{"compound": "Pt1 S1 Se1", "system": "2D sheet", "method": "GLLB-SC", "calculated electronic band gap [eV]": 2.4}
{"compound": "Ge1 O6 Te2", "space_group": "P2₁/c", "method": "HSE06@PBE", "calculated electronic band gap [eV]": 5.2}
{"compound": "Al2 As1 Ga1 Sb2", "space_group": "Cm", "system": "substitutional Ge impurity at the Al site, 1-in-10 replacement", "method": "DFT-PBE", "remark": "doubtful", "energy of substitution [eV]": 1.0}
{"compound": "ordered ZnS₀.₅Se₀.₅", "space_group": "P-4m2", "system": "neutral S monovacancy, 32-atom supercell, elemental reference states", "method": "SevenNet-0 (machine-learned potential)", "E_f [eV]": 3.7}
{"compound": "C1 Ge3 Si3 Sn1", "space_group": "Amm2", "method": "MACE-MPA-0 (machine-learned potential)", "Debye characteristic temperature from elastic data [K]": 298.1}
{"compound": "O6 Si2 Ti1", "space_group": "C222", "method": "DFT-PBE", "ΔHf [eV/atom]": -2.8}
{"compound": "Lu1 O7 Sc1 Si2", "space_group": "C2", "system": "neutral Si monovacancy, 33-site supercell", "method": "DFT-r2SCAN", "average outward movement of the atoms coordinating the defect site [Å]": 0.201, "displacement d_max of the most displaced host atom [Å]": 0.700}
{"compound": "Bi2 Sb2 Se3 Te3", "space_group": "Cm", "system": "2D sheet, 1 layer thick", "method": "DFT (LDA)", "remark": "doubtful", "VBM depth below vacuum [eV]": 5.6}
{"compound": "Mg1 N8 Si4 Zn3", "space_group": "P1", "method": "DFT-PBE", "electron band mass [m0]": 0.33}
{"compound": "layered hexagonal aluminium nitride", "space_group": "P6₃/mmc", "method": "DFT-PBE", "V/N [Å³/atom]": 10, "measured": "AlN (P63mc): volume = 10.43 Å³/atom (diffraction)"}
{"compound": "ordered Sc₀.₈In₀.₂N", "space_group": "I4/mmm", "system": "(110) facet, d_slab = 9.0 Å", "method": "WC", "EA [eV]": 2.8}
{"compound": "Al3 As2 Ga1 Sb2", "space_group": "Pm", "method": "DFT-r2SCAN", "polycrystalline longitudinal sound velocity [km/s]": 5.113, "polycrystalline shear wave velocity [km/s]": 2.934, "Debye characteristic temperature from elastic data [K]": 327.6}
{"compound": "As1 Be2 K2 P1", "space_group": "P-6m2", "system": "(11-20) facet, d_slab = 7.6 Å", "method": "HSE06@PBE", "calculated min. direct gap [eV]": 2.308}
{"compound": "Br2 Nb1 S1 Se1", "space_group": "C2/m", "system": "2D sheet, thickness of 2 layers", "method": "HSE06@PBE", "calculated min. direct gap [eV]": 1.928}
{"compound": "B2 Co1 Fe3", "space_group": "Fmm2", "system": "neutral Fe monovacancy (next to 4 B, 4 Co and 7 Fe), 36-site supercell", "method": "DFT-PBE", "density of states within about 0.4 eV of the Fermi energy [states/eV per atom]": 0.791, "spin polarization P close to the Fermi level [%]": -22.82, "total spin magnetic moment of the cell [Bohr magnetons]": 37.1, "maximum site-projected spin moment [Bohr magnetons]": 2.208}
{"compound": "Cl6 Tl2 W1", "space_group": "Fm-3m", "system": "(111) facet, d_slab = 11.6 Å", "method": "DFT-PBE", "density of states within about 0.2 eV of the Fermi energy [states/eV per atom]": 1.264}